{"compound": "hexagonal InTaC2 (indium tantalum carbide)", "space_group": "#186", "method": "PET-OMAD-S (machine-learned potential)", "V/N [Å³/atom]": 15}
{"compound": "L12 AuCu3", "space_group": "#221", "system": "at p = 12 GPa", "expt.": "AuCu3 (Pm-3m) at ambient pressure: volume 13.08 Å³/atom (diffraction)", "method": "EAM (force field)", "V/N [Å³/atom]": 12}
{"compound": "orthorhombic intermetallic IrPt2NiAl4", "space_group": "#25", "method": "GGA-PBEsol", "V/N [Å³/atom]": 14}
{"compound": "hexagonal Ge3Si", "space_group": "#187", "system": "uniaxial strain ∥ [0001]: +2%", "method": "GGA-PBEsol", "V/N [Å³/atom]": 22}
{"compound": "cubic SrZrO3", "space_group": "Pm-3m", "expt.": "SrZrO3 (Pnma): volume 13.79 Å³/atom (diffraction)", "method": "CHGNet 0.3.0 (machine-learned potential)", "V/N [Å³/atom]": 15}
{"compound": "zinc-blende cadmium monosulfide", "expt.": "volume 24.81 Å³/atom (diffraction)", "method": "PBE+D3(BJ)", "V/N [Å³/atom]": 25}
{"compound": "SnSi3", "space_group": "P3m1", "system": "at 1 GPa", "method": "PET-OMat-S (machine-learned potential)", "V/N [Å³/atom]": 24}
{"compound": "rhombohedral Au3O8Pb2Sb3", "space_group": "#155", "method": "GGA-PBE", "V/N [Å³/atom]": 16}
{"compound": "monoclinic InGaAlP3 (indium gallium aluminum phosphide)", "space_group": "#8", "system": "uniaxial strain ∥ [010]: -1%", "method": "GGA-PBEsol", "V/N [Å³/atom]": 22}
{"compound": "hexagonal C3N8Sn3", "space_group": "#174", "system": "at p = 10 GPa", "method": "GGA-PBE", "V/N [Å³/atom]": 10}
{"compound": "4H-germanium", "system": "+3% (0001) biaxial strain", "expt.": "unstrained Ge (Fd-3m): volume 22.63 Å³/atom (diffraction)", "method": "Tersoff (force field)", "V/N [Å³/atom]": 24}
{"compound": "tetragonal intermetallic TaNbNi6", "space_group": "#123", "method": "GGA-PBE", "V/N [Å³/atom]": 13}
{"compound": "trigonal AlVC2 (aluminum vanadium carbide)", "space_group": "#156", "method": "PET-OMat-S (machine-learned potential)", "V/N [Å³/atom]": 11}
{"compound": "WMoN2", "space_group": "C2/m", "system": "+2.4% uniaxial strain along [010]", "method": "GGA-PBEsol", "V/N [Å³/atom]": 10}
{"compound": "hexagonal dicobalt silicide", "space_group": "#194", "system": "at p = 10 GPa", "expt.": "Co2Si (Pnma) at ambient pressure: volume 10.89 Å³/atom (diffraction)", "method": "GGA-PBE", "V/N [Å³/atom]": 10}
{"compound": "rhombohedral arsenous iodide", "space_group": "#148", "system": "at p = 0.5 GPa", "expt.": "AsI3 (R-3) at ambient pressure: volume 40.19 Å³/atom (diffraction)", "method": "rev-vdW-DF2", "V/N [Å³/atom]": 36}
{"compound": "monoclinic BaNaSi4 (barium sodium silicide)", "space_group": "#10", "method": "WC", "V/N [Å³/atom]": 24}
{"compound": "tetragonal TbRhSi3 (terbium rhodium silicide)", "space_group": "#107", "system": "-1.5% (001) biaxial strain", "method": "CHGNet 0.3.0 (machine-learned potential)", "V/N [Å³/atom]": 17}
{"compound": "tetragonal CGe3", "space_group": "#115", "method": "GFN1-xTB (tight binding)", "V/N [Å³/atom]": 18}
{"compound": "beta-carborundum", "expt.": "volume 10.35 Å³/atom (diffraction)", "method": "Tersoff (force field)", "V/N [Å³/atom]": 10}
{"compound": "tetragonal CsRbSn2Br6 (cesium rubidium tin bromide)", "space_group": "#123", "system": "+1% (100) biaxial strain", "method": "PET-OMat-S+D3(BJ) (machine-learned potential)", "V/N [Å³/atom]": 40}
{"compound": "tetragonal BiGeSbTe4", "space_group": "#119", "method": "optB88-vdW", "V/N [Å³/atom]": 33}
{"compound": "MgZn4O5", "space_group": "I-4m2", "system": "-1.5% uniaxial strain along [001]", "method": "GGA-PBEsol", "V/N [Å³/atom]": 12}
{"compound": "tetragonal intermetallic CuAl4", "space_group": "#139", "method": "PET-OMat-S (machine-learned potential)", "V/N [Å³/atom]": 15}
{"compound": "hexagonal GeSi", "space_group": "#187", "method": "r2SCAN meta-GGA", "V/N [Å³/atom]": 21}
{"compound": "orthorhombic LuDy2Fe4Ge4 (lutetium dysprosium iron germanide)", "space_group": "#71", "method": "GGA-PBE", "V/N [Å³/atom]": 17}
{"compound": "Cs2AgInCl6 double perovskite", "space_group": "Fm-3m", "system": "at 2 GPa", "expt.": "Cs2AgInCl6 (Fm-3m) at ambient pressure: volume 28.68 Å³/atom (213 K, diffraction)", "method": "revPBE", "V/N [Å³/atom]": 30}
{"compound": "Sr2HfTiO6", "space_group": "Pmm2", "system": "+3% biaxial strain in the (001) plane", "method": "MACE-MPA-0 (machine-learned potential)", "V/N [Å³/atom]": 14}
{"compound": "hexagonal copper monoxide", "space_group": "#186", "expt.": "CuO (C2/c): volume 10.13 Å³/atom (diffraction)", "method": "MACE-MPA-0 (machine-learned potential)", "V/N [Å³/atom]": 12}
{"compound": "monoclinic Hf3ZrS8 (hafnium zirconium sulfide)", "space_group": "#12", "system": "+1.5% (100) biaxial strain", "method": "PET-OMat-S+D3(BJ) (machine-learned potential)", "V/N [Å³/atom]": 22}
{"compound": "wolframite-type zinc tungsten oxide", "system": "-0.5% (001) biaxial strain", "expt.": "unstrained ZnWO4 (P2/c): volume 11.03 Å³/atom (diffraction)", "method": "GGA-PBE", "V/N [Å³/atom]": 11}
{"compound": "tetragonal Ba4Zr3SnO12 (barium zirconium tin oxide)", "space_group": "#123", "system": "-1% (001) biaxial strain", "method": "MACE-MPA-0 (machine-learned potential)", "V/N [Å³/atom]": 15}